First-principles data

Within PBE+D3(BJ), monoclinic W2Se3S in Cm (biaxially strained by +1.5% in the (100) plane) is found to have a lattice constant a of 12.67 Å, a lattice parameter b of 3.302 Å, a c-axis lattice parameter of 5.714 Å, a density of 8.942 g/cm^3, an average nearest-neighbor distance ⟨dNN⟩ of 2.479 Å and a shortest Se–neighbor distance in the first coordination shell of 2.538 Å.
When ZrN (cubic, Fm-3m) is measured, the density is 7.32 g/cm³ (293 K). hexagonal ZrN in P63/mmc was studied in r2SCAN, where its lattice constant a equals 3.187 Å, its c-axis lattice parameter equals 5.488 Å, its density equals 7.240 g/cm^3, its average nearest-neighbor distance ⟨dNN⟩ equals 2.295 Å, its shortest Zr–neighbor distance in the first coordination shell equals 2.295 Å and its first-shell Zr bond distance (max.) equals 2.295 Å.
In the lab, WP (MnP-type, Pnma) at ambient pressure shows a density of 12.3 g/cm³. hexagonal WP in P-6m2 (10 GPa) was studied in PBE, where its lattice constant a equals 3.193 Å, its c-axis lattice parameter equals 3.191 Å, its density equals 12.67 g/cm^3 and its average nearest-neighbor distance ⟨dNN⟩ equals 2.438 Å.
When unstrained MgLa2Ni2 (Mo2FeB2 type, P4/mbm) is measured, a = 7.645 Å. tetragonal MgLa2Ni2 in P4/mbm (biaxially strained by +1% in the (001) plane) was studied in PBEsol, where its lattice constant a equals 7.565 Å, its c-axis lattice parameter equals 3.817 Å, its density equals 6.377 g/cm^3, its average nearest-neighbor distance ⟨dNN⟩ equals 2.812 Å, its shortest La–neighbor distance in the first coordination shell equals 2.927 Å and its first-shell La bond distance (max.) equals 2.946 Å.
Na3AgFeO3 in Cc was studied in PBE+U, where its lattice constant a equals 11.50 Å, its lattice parameter b equals 5.721 Å, its c-axis lattice parameter equals 8.493 Å and its cell angle beta (conventional cell) equals 113.0 deg.
Within PBEsol, orthorhombic ZrTi3O8 in C222 is found to have a lattice constant a of 5.405 Å, a lattice parameter b of 9.893 Å, a c-axis lattice parameter of 5.414 Å, a density of 4.162 g/cm^3, an average nearest-neighbor distance ⟨dNN⟩ of 1.939 Å and a shortest Zr–neighbor distance in the first coordination shell of 2.042 Å.
Within PBEsol, double perovskite MgLa2ZrO6 (+0.75% uniaxial deformation along [100]) is found to have a lattice constant a of 5.678 Å, a lattice parameter b of 5.747 Å, a c-axis lattice parameter of 9.802 Å, a density of 6.210 g/cm^3, an average nearest-neighbor distance ⟨dNN⟩ of 2.146 Å and a shortest Zr–neighbor distance in the first coordination shell of 2.083 Å.
orthorhombic FeTeSe in Pmn21 (+0.75% uniaxial deformation along [010]) was studied in PBEsol, where its lattice constant a equals 3.693 Å, its lattice parameter b equals 4.981 Å, its c-axis lattice parameter equals 5.933 Å, its density equals 7.987 g/cm^3, its average nearest-neighbor distance ⟨dNN⟩ equals 2.412 Å and its shortest Fe–neighbor distance in the first coordination shell equals 2.381 Å.
Within PBEsol, MgMnTe2 in Cm is found to have a lattice constant a of 7.664 Å, a lattice parameter b of 4.495 Å, a c-axis lattice parameter of 7.287 Å, a density of 4.424 g/cm^3, an average nearest-neighbor distance ⟨dNN⟩ of 2.700 Å and a cell angle beta (conventional cell) of 90.58 deg.
Experiment gives FeSe (Cmme) a = 5.309, b = 5.331, c = 5.487 Å (50 K, neutron powder diffraction, on the paper's own axes). Experiment gives unstrained FeSe (P4/nmm) a density of 6.7 g/cm³ (300 K). Within rVV10, orthorhombic FeSe in Cmme (biaxially strained by +0.75% in the (001) plane) is found to have a lattice constant a of 5.256 Å, a lattice parameter b of 5.330 Å, a c-axis lattice parameter of 5.585 Å, a density of 5.722 g/cm^3, an average nearest-neighbor distance ⟨dNN⟩ of 2.382 Å and a shortest Fe–neighbor distance in the first coordination shell of 2.382 Å.
monoclinic AuCuMn2Sb2 in Cm was studied in PBE, where its lattice constant a equals 7.642 Å, its lattice parameter b equals 4.440 Å, its c-axis lattice parameter equals 7.675 Å, its density equals 8.268 g/cm^3, its average nearest-neighbor distance ⟨dNN⟩ equals 2.658 Å and its cell angle beta (conventional cell) equals 108.7 deg.
Within PBEsol, orthorhombic Ti2Mo2CN in Imm2 (biaxially strained by -1.6% in the (100) plane) is found to have a lattice constant a of 4.219 Å, a lattice parameter b of 4.134 Å, a c-axis lattice parameter of 8.233 Å, a density of 7.255 g/cm^3, an average nearest-neighbor distance ⟨dNN⟩ of 2.016 Å and a shortest N–neighbor distance in the first coordination shell of 1.976 Å.
Within PBEsol, tetragonal Ru4RhCoAl6 in P4mm (biaxially strained by +1.5% in the (001) plane) is found to have a lattice constant a of 4.247 Å, a c-axis lattice parameter of 8.773 Å, a density of 7.638 g/cm^3, an average nearest-neighbor distance ⟨dNN⟩ of 2.570 Å, a shortest Rh–neighbor distance in the first coordination shell of 2.589 Å and a first-shell Rh bond distance (max.) of 2.596 Å.
tetragonal La2MnFeO6 in P4/mmm was studied in PBE, where its lattice constant a equals 3.871 Å, its c-axis lattice parameter equals 7.803 Å, its density equals 6.881 g/cm^3 and its average nearest-neighbor distance ⟨dNN⟩ equals 2.091 Å.
In the lab, NaS (P63/mmc) shows a = 4.494, c = 10.228 Å (β, Li2O2 type, X-ray diffraction) and a density of 2.05 g/cm³ (β, Li2O2 type). Within PBEsol, β-NaS in P63/mmc is found to have a lattice constant a of 4.456 Å, a c-axis lattice parameter of 10.04 Å, a density of 2.118 g/cm^3, an average nearest-neighbor distance ⟨dNN⟩ of 2.513 Å, a shortest S–neighbor distance in the first coordination shell of 2.158 Å and a first-shell S bond distance (max.) of 2.158 Å.
As measured, PbO (Pbcm) has a = 5.893, b = 5.49, c = 4.753 Å (orthorhombic beta, powder, 295 K, Pbcm setting, neutron diffraction, on the paper's own axes) and a density of 9.642 g/cm³ (orthorhombic). β-PbO in Pbcm was studied in rev-vdW-DF2, where its lattice constant a equals 5.941 Å, its lattice parameter b equals 5.527 Å, its c-axis lattice parameter equals 4.786 Å, its density equals 9.434 g/cm^3 and its average nearest-neighbor distance ⟨dNN⟩ equals 2.258 Å.
rhombohedral Cr2CN in R-3m (FM state) was studied in PBEsol, where its lattice constant a equals 2.862 Å, its c-axis lattice parameter equals 14.10 Å, its density equals 6.476 g/cm^3 and its average nearest-neighbor distance ⟨dNN⟩ equals 2.016 Å.
orthorhombic W2S3Te in Imm2 (biaxially strained by +2.4% in the (010) plane) was studied in PBE+D3(BJ), where its lattice constant a equals 3.313 Å, its lattice parameter b equals 25.59 Å, its c-axis lattice parameter equals 5.694 Å, its density equals 8.138 g/cm^3, its average nearest-neighbor distance ⟨dNN⟩ equals 2.474 Å and its shortest W–neighbor distance in the first coordination shell equals 2.406 Å.
tetragonal Cs2Pb2Cl3Br3 in P-4m2 (2 GPa) was studied in PBEsol, where its lattice constant a equals 5.608 Å, its c-axis lattice parameter equals 11.24 Å, its density equals 4.820 g/cm^3, its average nearest-neighbor distance ⟨dNN⟩ equals 3.013 Å, its shortest Cl–neighbor distance in the first coordination shell equals 2.733 Å and its first-shell Cl bond distance (max.) equals 2.805 Å.
Within r2SCAN, orthorhombic PtPdSi2 in Pmn21 (-3% uniaxial deformation along [100]) is found to have a lattice constant a of 3.457 Å, a lattice parameter b of 5.642 Å, a c-axis lattice parameter of 6.088 Å, a density of 10.01 g/cm^3, an average nearest-neighbor distance ⟨dNN⟩ of 2.433 Å and a shortest Pd–neighbor distance in the first coordination shell of 2.424 Å.
tetragonal ZnGeSi2N4 in I-4 was studied in PBEsol, where its lattice constant a equals 4.689 Å, its c-axis lattice parameter equals 8.134 Å, its density equals 4.647 g/cm^3, its average nearest-neighbor distance ⟨dNN⟩ equals 1.857 Å, its shortest Ge–neighbor distance in the first coordination shell equals 2.253 Å and its first-shell Ge bond distance (max.) equals 2.253 Å.
Experiment gives CaZnSi2O6 (C2/c) a = 9.803, c = 5.243 Å (powder X-ray diffraction, on the paper's own axes). petedunnite (CaZnSi2O6) in C2/c was studied in r2SCAN, where its lattice constant a equals 9.814 Å, its lattice parameter b equals 8.950 Å, its c-axis lattice parameter equals 5.256 Å, its density equals 3.854 g/cm^3, its average nearest-neighbor distance ⟨dNN⟩ equals 1.730 Å and its cell angle beta (conventional cell) equals 105.9 deg.
In experiments on unstrained SrTiO3 (Pm-3m), a = 3.91 Å (single crystal, 298 K, (110)-oriented substrate, X-ray diffraction) and the density is 5.13 g/cm³ (specific gravity). cubic perovskite SrTiO3 (biaxially strained by -1% in the (111) plane) was studied in PBE, where its lattice constant a equals 3.923 Å, its density equals 5.046 g/cm^3, its average nearest-neighbor distance ⟨dNN⟩ equals 2.121 Å, its shortest Ti–neighbor distance in the first coordination shell equals 1.962 Å, its first-shell Ti bond distance (max.) equals 1.962 Å and its (111) out-of-plane strain equals 0.628 %.
Within PBE, orthorhombic AgCuAl in Imm2 is found to have a lattice constant a of 3.123 Å, a lattice parameter b of 3.199 Å, a c-axis lattice parameter of 8.887 Å, a density of 7.420 g/cm^3, an average nearest-neighbor distance ⟨dNN⟩ of 2.624 Å and a shortest Cu–neighbor distance in the first coordination shell of 2.563 Å.